Computed values

| formula | space group | case | functional | remark | result | experimental value |
|---|---|---|---|---|---|---|
| B1 indium mononitride | - | - | r2SCAN | - | volume 12.6 Å3/atom | InN (P63mc): volume = 15.39 Å³/atom (diffraction) |
| orthorhombic KRb₃Cs₂Br₆ | Cmmm, No. 65 | - | PBE+D3(BJ) | - | E_mix (ref. CsRbBr₂ and RbKBr₂, both P4/mmm) 7.642 meV/atom | - |
| Hf3CN2 | P-3m1 | B substituting for N, 1 in 8 | PBEsol | - | near-Fermi-level density of states (DOS, window half-width ≈ 0.4 eV) 0.228 states/eV per atom | - |
| Sb₄S₃SeTe₂ | - | two-dimensional crystal | PBEsol | doubtful | electron affinity χ 4.57 eV | - |